DFT results

At the r2SCAN level, ordered Cd₀.₂₅Hg₀.₇₅Se (space group P4̄3m, no. 215) (-1.5% (001) biaxial strain) shows a strain energy of 1.544 meV atom⁻¹ and a mean in-plane stress σ∥ (positive = tensile) of -0.563 GPa. According to PBEsol, PdNi3GeSi3 (space group Pm) has a DOS within ~0.2 eV of EF of 0.276 states/eV per atom. According to r2SCAN, tantala (space group Cm, no. 8) (+4.5% shear deformation between [010] and [001]) has a mean NN distance of 1.935 Å, a shortest Ta–neighbor distance in the first coordination shell of 1.861 Å and a longest Ta–X distance (X = first-shell neighbor) of 2.426 Å. At the PET-OMat-S (machine-learned potential) level, ordered AlP₀.₂₅Sb₀.₇₅ (space group Pmm2, no. 25) (+2% (001) biaxial strain) (remark: without LO-TO splitting) shows a highest-frequency Γ mode without LO–TO splitting of 376 cm-1. At the LDA level, Ca₂AlTaO₆ (space group I4/m, no. 87) (under 4 GPa pressure) shows a relative volume change of -1.913 %. According to WC, zinc aluminate spinel (space group Fd3̄m, no. 227) has a calculated minimum direct band gap of 3.757 eV. According to PBEsol, Li₂SbNbO₆ (space group R3̄, no. 148) (-1% strain applied along the [112̄0] axis) has an average strain perpendicular to the loading direction of 0.231 %. According to PBE, Ta3Mo2CrN6 (space group C2/m) has a DOS within ~0.4 eV of EF of 0.389 states/eV per atom. At the PBEsol level, GaBAsSb (space group Pmm2, no. 25) shows a DOS within ~0.2 eV of EF of 0.059 states/eV per atom. At the PBE level, lead metastannate (space group Amm2, no. 38) shows an average volume per atom of 14.3 Å3/atom. In the lab, PbSnO3 (Fd-3m) shows a volume of 15.39 Å³/atom (diffraction). According to PBE, cubic perovskite SrNbO3 (space group Pm-3m) (-1% uniaxial strain along [001]) has a DOS within ~0.2 eV of EF of 0.232 states/eV per atom. According to revPBE, TaTiN₂ (space group P4/mmm, no. 123) (+1.6% (001) biaxial strain) (remark: doubtful) has a strain energy of 10.82 meV atom⁻¹. According to PET-OMAD-S (machine-learned potential), TiMoSeS (space group P3m1, no. 156) (-0.75% strain applied along the [112̄0] axis) has a strain energy of 0.490 meV atom⁻¹ and a uniaxial normal stress (compression negative) of -1.405 GPa. At the PBEsol level, an atomically thin sheet of ordered Hf₀.₅Zr₀.₅Se₂ (biaxially strained in plane by +1%) shows an ionization potential (IP) of 5.59 eV. According to LDA, Co₂NiSi₆ (space group P3̄m1, no. 164) (-1.2% (112̄0) biaxial strain) has a DOS within ~0.2 eV of EF of 0.235 states/eV per atom. At the PW91 level, MgZn₃Cd₂O₆ (space group Cm, no. 8) (under biaxial strain of +2% in the (100) plane, other dimensions fixed) shows an effective mass of electrons of 0.13 mₑ. According to r2SCAN, a sheet of ZrSnSe4 (+0.75% biaxial strain in its plane) has a CBM depth below vacuum of 6.21 eV. According to PBE+D3(BJ), orthorhombic SiS2 (space group Ibam) (+1.6% biaxial strain in the (001) plane) has a direction-averaged hole mass mh (harmonic mean) of 1.652 mₑ, a strain energy of 0.915 meV atom⁻¹ and a mean in-plane stress σ∥ (positive = tensile) of 0.361 GPa. At the PBEsol level, Sn2Si3C5 (space group R3m) (on the lattice of Ge2Si3C5) shows a mean NN distance of 1.771 Å and an average Sn-site bond length (first coordination sphere) of 2.048 Å. According to r2SCAN, MnCoF4 (space group P-4m2) has a net magnetic moment μ of 0.00 μB/atom. At the PBE level, wurtzite GaP (space group P63mc) shows a bulk modulus K of 76 GPa. In experiments on GaP (zincblende, F-43m), the bulk modulus is 87.4 GPa (EXAFS). According to PBEsol, Pb₂TiNbO₆ (space group P4/mmm, no. 123) has an average volume per atom of 12.6 Å3/atom. At the r2SCAN level, platinum dibismuthide (space group P3̄m1, no. 164) shows a DOS within ~0.2 eV of EF of 0.572 states/eV per atom, an average Fermi velocity of 8.684 10⁵ m/s and a ΔE relative to P31m of 1.370 meV atom⁻¹. At the MACE-MPA-0 (machine-learned potential) level, half-Heusler DyPtBi (+1.2% (001) biaxial strain) shows an average volume per atom of 25.7 Å3/atom. According to HSE06, an atomically thin sheet of arsenic tritelluride has a calculated energy band gap of 1.01 eV. At the r2SCAN level, Sc₄InBAs₆ (space group P3m1, no. 156) shows a D_calc of 4.249 g/cm3, a mean NN distance of 2.515 Å, a unit-cell parameter a of 4.471 Å, a c lattice constant of 17.04 Å and an average As-site bond length (first coordination sphere) of 2.642 Å. According to SevenNet-l3i5 (machine-learned potential), YHo₃N₄ (space group Pm3̄m, no. 221) has a formation energy per atom of -1.77 eV per atom. According to r2SCAN+rVV10, MnHfSi (space group P6₃/mmc, no. 194) (remark: doubtful) has a DOS within ~0.2 eV of EF of 0.914 states/eV per atom. According to PBEsol, RuCoNiGe₆ (space group P3m1, no. 156) has an average volume per atom of 15.4 Å3/atom. According to SevenNet-0 (machine-learned potential), Ti₂CO (space group P6̄m2, no. 187) has a lowest zone-center optical phonon frequency (negative if imaginary) of 103.9 cm-1. At the CHGNet 0.3.0+D3(BJ) (machine-learned potential) level, PI3 (space group R-3) (at 8 GPa) shows an average volume per atom of 26.8 Å3/atom. According to revPBE, HfV₃C₄ (space group C2/m, no. 12) (remark: doubtful: it includes the strain energy of another functional's geometry) has a formation energy per atom of -0.50 eV per atom.